Compound, Symmetry, Case, expt., Functional, Remark, Result
Fe₄Pt₃Pd, "Cmmm, #65", "biaxial ε∥ = +0.5%, (010) plane", -, DFT (PBE), -, distance from Pd to its farthest first-shell neighbor 2.737 angstrom; ε⊥ (normal to the (010) plane) -0.300 %
WCrP₄, "Cm, #8", -, -, MACE-MPA-0 (machine-learned potential), -, formation energy per atom -0.36 eV atom⁻¹
ordered Sn₀.₅Ge₀.₅O₂, "P3̄m1, #164", "biaxial ε∥ = +2%, (0001) plane", -, rVV10, -, unit-cell edge length a 3.176 angstrom; D_calc 5.490 g cm⁻³; average nearest-neighbor distance 2.079 angstrom; smallest first-neighbour distance of tin 2.114 angstrom; distance from Sn to its farthest first-shell neighbor 2.114 angstrom; ε⊥ (normal to the (0001) plane) -1.661 %
Ba₂PbTiO₆, "P4/mmm, #123", under 8 GPa, -, DFT (PBE), -, hole conductivity effective mass (directional harmonic mean) 1.198 mₑ
ordered ZnSe₀.₅Te₀.₅, "R3m, #160", -, "ZnSe0.5Te0.5 (alloy, F-43m): band gap = 2.12 eV", B3LYP, -, calculated lowest direct band-gap energy E_dir 1.690 eV
thortveitite-type Zn₂P₂O₇, -, under 3 GPa, -, DFT (PBE), -, hole conductivity effective mass (directional harmonic mean) 1.398 mₑ
MgPb₄Se₃Te₂, "Cm, #8", +0.75% [100]/[010] shear strain, -, DFT-LDA, -, calculated lowest direct band-gap energy E_dir 0.891 eV
ordered Ge₀.₃₇₅Si₀.₆₂₅, "P3m1, #156", -, -, DFT (PBE), -, formation energy per atom 0.03 eV atom⁻¹
MoMn2Al8, C2/m, -, -, DFT (PBE), -, unit-cell edge length a 8.994 angstrom; b lattice parameter 3.622 angstrom; lattice parameter c 9.927 angstrom; interaxial angle β in the conventional cell 102.8 °
BaY₂Cr₂O₇, "C2/m, #12", -, -, r2SCAN meta-GGA, -, maximum local spin moment 2.790 μ_B
rutile SnO₂, -, "biaxial ε∥ = +2.4%, (110) plane", -, rigid-ion Morse (force field), -, energy relative to the unstrained structure 20.57 meV/atom; mean in-plane normal stress in the tension-positive convention 10.92 GPa
LaGaB₂O₆, "R3, #146", -, -, DFT (PBE), -, formation energy per atom -2.54 eV atom⁻¹
TaVO₅, "P2/m, #10", "biaxial ε∥ = +3%, (001) plane", -, DFT (PBEsol), -, distance from O to its farthest first-shell neighbor 1.952 angstrom; ε⊥ (normal to the (001) plane) -1.044 %
ordered InTe₀.₂₅Se₀.₂₅S₀.₅, -, "ultrathin sheet, in-plane uniaxial ε = -2%, ⊥ shortest lattice translation", -, DFT (PBE), doubtful, ionization potential 5.96 eV
CsCl-type MgAu, -, "biaxial ε∥ = +3%, (111) plane", -, DFT (PBE), -, D(E) averaged from about 0.2 eV below to about 0.2 eV above EF 0.293 states/eV per atom; ⟨vF⟩ 13.22 10⁵ m/s; energy relative to the unstrained structure 15.26 meV/atom; mean in-plane normal stress in the tension-positive convention 4.370 GPa
Ti₅SnC₆, "C2/m, #12", -, -, SevenNet-0 (machine-learned potential), without LO-TO splitting, highest phonon wavenumber at q = 0 (without LO–TO splitting) 654 1/cm
ordered Sc₀.₅Al₀.₅N, "P6̄m2, #187", -, -, DFT (PBE), -, volume 11.9 A^3/atom
zinc-blende ZnS, -, -, "band gap = 3.6 eV (β, 0 K)", GW (G0W0 from LDA), -, calculated band gap 3.39 eV
InAlS₃, "R3̄c, #167", -, -, MACE-MPA-0 (machine-learned potential), without LO-TO splitting, highest phonon wavenumber at q = 0 (without LO–TO splitting) 352 1/cm
BaBr₂, "P6̄2m, #189", same cell size and shape as BaCl₂, -, DFT (PBEsol), -, average nearest-neighbor distance 3.114 angstrom; average distance from the Br site to its first coordination shell 3.364 angstrom
AgZn₃, "P6̄m2, #187", "biaxial ε∥ = +3.6%, (0001) plane", -, r2SCAN meta-GGA, -, volume 15.7 A^3/atom
Ag₃Cu₃SnSb, "Pmm2, #25", -, -, DFT (PBEsol), -, unit-cell edge length a 4.460 angstrom; b lattice parameter 5.796 angstrom; lattice parameter c 5.074 angstrom; D_calc 9.556 g cm⁻³; average nearest-neighbor distance 2.759 angstrom; smallest first-neighbour distance of silver 2.745 angstrom
La₄Sb₃, "I4̄3d, #220", uniaxial strain ∥ [111]: -0.8%, unstrained La4Sb3 (I-43d): a = 9.649 Å (diffraction), DFT (PBE), -, unit-cell edge length a 9.702 angstrom; D_calc 6.698 g cm⁻³; average nearest-neighbor distance 3.226 angstrom; smallest first-neighbour distance of antimony 3.225 angstrom; distance from Sb to its farthest first-shell neighbor 3.508 angstrom; average lateral strain 0.263 %
ordered Ge₀.₂₅Si₀.₇₅O₂, "C2/m, #12", "biaxial ε∥ = +2%, (100) plane", -, DFT (PBEsol), -, electron effective mass 0.41 mₑ
PtNiGeSi, Pmc21, -, -, PET-OMat-S (machine-learned potential), -, volume 14.5 A^3/atom
ordered Hf₀.₂₅Zr₀.₇₅O₂, "P4̄m2, #115", uniaxial strain ∥ [110]: +1%, -, DFT (PBEsol), -, average lateral strain -0.193 %
FeIn2S4, Fd-3m, +2.4% uniaxial strain along [001], -, HSE06 hybrid DFT, -, maximum local spin moment 3.367 μ_B
ordered InSe₀.₅S₀.₅, "P6̄m2, #187", -, -, DFT-LDA, -, volume 26.6 A^3/atom
ZnIn₂GeO₆, "R3̄, #148", -, -, HSE06@PBE, -, calculated band gap 2.71 eV
ReNbS₂Te₂, -, "ultrathin sheet, both in-plane lattice constants changed by +2.4%", -, HSE06 hybrid DFT, -, calculated band gap 0.98 eV
Y2GeSiO7, C2/m, C2/m order with 0% unlike pairs, -, DFT (PBE), -, calculated band gap 4.35 eV
ordered GaP₀.₄As₀.₄Sb₀.₂, "I4̄m2, #119", -, -, r2SCAN+rVV10, -, hole conductivity effective mass (directional harmonic mean) 0.150 mₑ